Computed values

| compound | method | volume [Å^3/atom] | experiment |
|---|---|---|---|
| AlSb (aluminum antimonide) | GGA-PBEsol | 29 | volume = 28.86 Å³/atom (diffraction) |